{"compound": "Cd3SeTe2", "space_group": "Imm2", "system": "biaxially strained by +1.5% in the (001) plane", "method": "PBEsol", "hole effective mass (harmonic mean over directions) [mₑ]": 0.123, "elastic strain energy [meV per atom]": 1.630, "average in-plane stress (tensile positive) [GPa]": 0.588}
{"compound": "HfZrTi2Si8", "space_group": "C222", "system": "applied [100]–[001] shear of +2.4%", "method": "PBEsol", "average nearest-neighbor distance ⟨d_NN⟩ [Å]": 2.582, "d_min(Ti–first shell) [Å]": 2.604, "d_max from Ti to its first coordination shell [Å]": 2.880}
{"compound": "Cu2Sb", "space_group": "P4/nmm", "system": "-1.5% biaxial strain in the (001) plane", "method": "PBE", "N(E) within ~0.2 eV of E_F [states/eV per atom]": 0.320, "elastic strain energy [meV per atom]": 3.354, "average in-plane stress (tensile positive) [GPa]": -2.164}
{"compound": "NiHfO3", "space_group": "R3c", "method": "HSE06", "calculated min. direct gap [eV]": 5.222, "largest local magnetic moment (spin contribution) [Bohr magnetons]": 1.689}
{"compound": "Ta3Ti2C5", "space_group": "C2/m", "system": "+0.75% strain applied along the [010] axis", "method": "PBEsol", "cell volume per atom [Å³/atom]": 10.6}
{"compound": "half-Heusler TiFeTe", "method": "GW (G0W0@PBE)", "calculated min. direct gap [eV]": 1.532}
{"compound": "Zn4Te3Se", "space_group": "P-43m", "method": "r2SCAN+D3(BJ)", "hole effective mass (harmonic mean over directions) [mₑ]": 0.240}
{"compound": "B2 TiCo", "space_group": "Pm-3m", "method": "PBE", "mass per unit volume [g/cm^3]": 6.696, "average nearest-neighbor distance ⟨d_NN⟩ [Å]": 2.582, "unit-cell edge length a [Å]": 2.981, "avg. NN distance at the Ti site (8 neighbors) [Å]": 2.582, "lab value": "a = 2.996 Å (CsCl type (B2))"}
{"compound": "WSnSe4", "space_group": "P3m1", "method": "rSCAN", "remark": "doubtful: it includes the strain energy of another functional's geometry", "ΔH_f [eV per atom]": -0.27}
{"compound": "CaF2", "space_group": "Fm-3m", "method": "PBEsol+SOC", "calculated bandgap energy [eV]": 7.23, "lab value": "band gap = 12.0 eV (298 K)"}
{"compound": "TaWC2", "space_group": "P4/mmm", "method": "PBEsol", "unit-cell edge length a [Å]": 3.103, "cell parameter along the c axis [Å]": 4.407, "mass per unit volume [g/cm^3]": 15.22, "average nearest-neighbor distance ⟨d_NN⟩ [Å]": 2.194, "d_min(Ta–first shell) [Å]": 2.194, "d_max from Ta to its first coordination shell [Å]": 2.204}
{"compound": "SiC", "space_group": "P-6m2", "method": "r2SCAN", "N(E) within ~0.2 eV of E_F [states/eV per atom]": 0.270, "average band velocity magnitude at E_F [10⁵ m/s]": 11.40}
{"compound": "Al4P2AsSb", "space_group": "R3m", "method": "PET-OMat-S (machine-learned potential)", "second-order elastic constant C44 [GPa]": 32.32, "Poisson's ratio from the Hill-averaged bulk and shear moduli": 0.267, "empirical Vickers hardness estimate [GPa]": 5.462, "speed of sound (longitudinal, polycrystalline) [km/s]": 5.946, "shear sound speed (polycrystalline) [km/s]": 3.351, "Debye temperature (elastic) [K]": 386.8}
{"compound": "Pb2Au", "space_group": "I4/mcm", "method": "PBE", "N(E) within ~0.2 eV of E_F [states/eV per atom]": 0.361}
{"compound": "InBNSb", "space_group": "P3m1", "system": "lattice fixed to that of InBNAs", "method": "SCAN", "N(E) within ~0.2 eV of E_F [states/eV per atom]": 0.087}
{"compound": "ordered Sn1.5Ge0.5C", "space_group": "P3m1", "method": "PBE+SOC", "N(E) within ~0.2 eV of E_F [states/eV per atom]": 0.226}
{"compound": "CuBr", "space_group": "Pa-3", "method": "PBEsol", "cell volume per atom [Å³/atom]": 19.4, "lab value": "CuBr (F-43m): volume = 23.03 Å³/atom (diffraction)"}
{"compound": "Ge5Si", "space_group": "P-3m1", "system": "biaxially strained by -2% in the (0001) plane", "method": "r2SCAN", "remark": "without LO-TO splitting", "top zone-centre optical mode [cm^-1]": 415}
{"compound": "CaB6", "space_group": "Pm-3m", "system": "biaxially strained by +2.4% in the (110) plane", "method": "HSE06", "remark": "doubtful: the step to a band edge, which was taken from another method's bands, may not hold here", "calculated min. direct gap [eV]": 0.593, "lab value": "unstrained CaB6 (cubic hexaboride, Pm-3m): band gap = 1.15 eV (single crystal, ARPES combined with RIXS and x-ray absorption)"}
{"compound": "TiSiC2", "space_group": "R3m", "system": "+0.8% strain applied along the [0001] axis", "method": "PET-OMAD-S (machine-learned potential)", "cell volume per atom [Å³/atom]": 11.7}
{"compound": "zinc-blende CoN", "system": "[111] axis strained by -3.6%, remaining dimensions unchanged", "method": "PET-OMAD-S (machine-learned potential)", "remark": "without LO-TO splitting", "top zone-centre optical mode [cm^-1]": 676}
{"compound": "Cd3Zn3S5Se", "space_group": "Cm", "system": "+1% biaxial strain in the (001) plane", "method": "GLLB-SC", "hole effective mass (harmonic mean over directions) [mₑ]": 0.428}
{"compound": "NbW2MoS8", "space_group": "P3m1", "system": "at 4 GPa", "method": "rev-vdW-DF2", "cell volume per atom [Å³/atom]": 17.1}
{"compound": "SnSi4C5", "space_group": "R3m", "system": "+1% biaxial strain in the (10-10) plane", "method": "LDA", "cell volume per atom [Å³/atom]": 11.4}
{"compound": "Cs2TlBiI6", "space_group": "Fm-3m", "method": "PBE", "mass per unit volume [g/cm^3]": 4.501, "average nearest-neighbor distance ⟨d_NN⟩ [Å]": 3.407, "unit-cell edge length a [Å]": 12.86, "avg. NN distance at the I site (2 neighbors) [Å]": 3.214}
{"compound": "CdSnO2", "space_group": "P4mm", "system": "at 1 GPa", "method": "r2SCAN+D3(BJ)", "cell volume per atom [Å³/atom]": 16.2}
{"compound": "CaCO3", "space_group": "Pnma", "system": "biaxially strained by +1.6% in the (001) plane", "method": "SCAN", "remark": "doubtful", "hole effective mass (harmonic mean over directions) [mₑ]": 2.804}
{"compound": "MnCoPt3Pd3", "space_group": "P-4m2", "method": "PBEsol", "N(E) within ~0.2 eV of E_F [states/eV per atom]": 1.329, "spin polarization near E_F [%]": -34.83, "largest local magnetic moment (spin contribution) [Bohr magnetons]": 3.961}
{"compound": "Li2HfMoO6", "space_group": "R3", "method": "PET-OMAD-S (machine-learned potential)", "lowest zone-centre optic mode frequency (negative when imaginary) [cm^-1]": 142.6}
{"compound": "InGa4AlN6", "space_group": "Cm", "system": "biaxially strained by -2% in the (010) plane", "method": "HSE06@PBE", "calculated min. direct gap [eV]": 2.996}
{"compound": "Pb2CuWO6", "space_group": "I4/m", "system": "+3% strain applied along the [001] axis", "method": "PW91", "remark": "doubtful: the run may have ended in a false, metastable or unconverged electronic or spin state", "N(E) within ~0.2 eV of E_F [states/eV per atom]": 0.288, "largest local magnetic moment (spin contribution) [Bohr magnetons]": 0.000}
{"compound": "RhCuAl4", "space_group": "I422", "system": "+2% uniaxial strain along [001], other dimensions held", "method": "PBE", "remark": "doubtful: the k-mesh, or the interpolation on it, may be too coarse", "N(E) within ~0.2 eV of E_F [states/eV per atom]": 0.390}